First-principles data

GGA-PBE predicts that PbSe2Sn(100) surface in #129 (4.3 Å thick film) has a surface energy per unit area of 0.14 J/m².

DFT-LDA predicts that HfW(110) surface in #221 (11.6 Å thick film) has a work function Φ of 4.55 eV.

PET-OMat-S (machine-learned potential) gives a neutral calcium monovacancy (V_Ca) in Ca2K3O6Sb in #70 (relative to the pure elements, supercell of 24 atoms) an energy of formation of 8.19 eV.

SevenNet-l3i5 (machine-learned potential) predicts that Cl3Cs2F3Si in #42 has a highest Gamma-point phonon wavenumber of the calculated cell of 733.7 1/cm.

LAK gives ScInN2 in Pmmn (remark: doubtful) a CBM effective mass of 0.99 m0.

optB88-vdW predicts that As2Pt(001) surface in #12 (16.6 Å thick film) has a work function Φ of 4.66 eV.

When TiO2 (phase not stated) is measured, the ionisation energy is 7.3 eV. GGA-PBEsol gives the (010) surface of brookite TiO2 in Pbca (13.8 Å film) an ionization potential of 7.78 eV.

GGA-PBE gives rhombohedral GeSb2Te4 (remark: doubtful) an average DOS within approximately ±0.2 eV of the Fermi level of 0.315 states/eV per atom.

SevenNet-0 (machine-learned potential) predicts that calcium incorporated on the lanthanum sublattice (Ca_La) in La2NP in #166 (sublattice concentration 1/14) has an energy of substitution of 0.86 eV.

GGA-PBEsol predicts that L10 GaMn(110) surface in #123 (3.8 Å thick film) (remark: doubtful: it includes the strain energy of another functional's geometry) has a surface energy per unit area of 1.81 J/m².

HSE03 predicts that ordered YSc0.5In0.5N2(010) surface in #12 (6.7 Å thick film) has a theoretical Eg^dir of 1.599 eV.

DFT-LDA gives S2Se4Sn3 in #8 an average volume per atom of 23.6 Å^3/atom.

WC gives Pt2Mo-type Ni2V an average DOS within approximately ±0.2 eV of the Fermi level of 0.849 states/eV per atom and an avg. Fermi velocity vF of 3.513 10⁵ m/s.

DFT-LDA predicts that a neutral aluminum monovacancy (V_Al) in D019 Al3Y in #194 (24-atom simulation cell) has an average DOS within approximately ±0.4 eV of the Fermi level of 0.418 states/eV per atom.

GGA-PBE predicts that F3HMgZn(110) surface in #63 (4.5 Å thick film) has an ionization potential of 7.89 eV.

GGA-PBEsol predicts that MoSi2-type FeAl2 in I4/mmm has an average volume per atom of 12.6 Å^3/atom.

HSE06@PBE predicts that Hg2MgTe3(100) surface in #119 (9.2 Å thick film) has a theoretical Eg^dir of 1.662 eV.

LAK gives rutile GeO2(100) surface in #136 (11.2 Å thick film) (remark: doubtful: it includes the strain energy of another functional's geometry) a surface energy per unit area of 1.24 J/m².

When BaNaP (P-62m) is measured, a = 7.94, c = 4.676 Å (diffraction). GGA-PBEsol predicts that BaNaP in #189 has a cell length a of 7.853 angstrom, a lattice constant c of 4.630 angstrom, a density of 3.854 g/cm3, an average nearest-neighbor distance ⟨dNN⟩ of 3.088 angstrom and a P–neighbour distance averaged over the 9 closest atoms of 3.173 angstrom.

GGA-PBEsol gives tin incorporated on the indium sublattice (Sn_In) in InLiO6Ti2 in #146 (sublattice concentration 1/4) a total spin magnetic moment of the cell of 0.930 Bohr magnetons and a maximum spin magnetic moment on a single atom of 0.181 Bohr magnetons.

GGA-PBEsol gives ordered Mg0.8Cd0.2O in #71 a CBM effective mass of 0.30 m0.

optB86b-vdW gives a free-standing 2D crystal of S8TaW3 in #8 (thickness 1 layer) a theoretical band gap Eg of 0.00 eV.

r²SCAN+D3(BJ) gives WSeTe in R3m an average volume per atom of 22.9 Å^3/atom.

GGA-PBEsol predicts that Al2CS(11-20) surface in #160 (5.2 Å thick film) has an average nearest-neighbor distance ⟨dNN⟩ of 1.999 angstrom, a geometric slab thickness excluding atomic radii of 3.813 angstrom and a minimum atomic pair distance r_min of 1.854 angstrom.

r2SCAN meta-GGA gives IrRh2Sn(100) surface in #139 (5.9 Å thick film) (remark: doubtful: it includes the strain energy of another functional's geometry) a surface energy per unit area of 1.81 J/m².

DFT-LDA predicts that rock-salt CdO(001) surface (9.4 Å thick film) has a work function Φ of 5.13 eV.

HSE06 hybrid DFT predicts that neutral yttrium on the scandium site (Y_Sc) (site 1 of 3) in N3Sc2Y in #10 (24-atom simulation cell) has a theoretical largest gap near EF of 0.936 eV and a theoretical highest occupied to lowest unoccupied eigenvalue gap of 0.936 eV.

GGA-PBE predicts that the (100) surface of NaMnP in P4/nmm (9.4 Å film) has a net spin moment of 0.64 μ_B/atom.

DFT-LDA predicts that HfN2Nb in #164 has a lowest Γ-point phonon frequency excluding acoustic modes (imaginary reported as negative) of 104.5 1/cm.

r2SCAN meta-GGA predicts that Ge substituting for Al in AlBN2 in R3m (1 in 7) has a cell length a of 2.851 angstrom, a lattice constant c of 14.04 angstrom, an average distance from the impurity site to the 4 nearest atoms of 1.834 angstrom and a volumetric strain based on volume per atom of 0.397 %.

In the lab, CO3Rb2 (P21/c) shows a formation enthalpy of -1128 kJ/mol (298 K). GGA-PBE gives CO3Rb2 in #193 an E_form of -1.65 eV atom⁻¹.

r²SCAN+D3(BJ) predicts that Ga3PAsSb in Cm (remark: doubtful: it includes the strain energy of another functional's geometry) has an E_form of -0.34 eV atom⁻¹.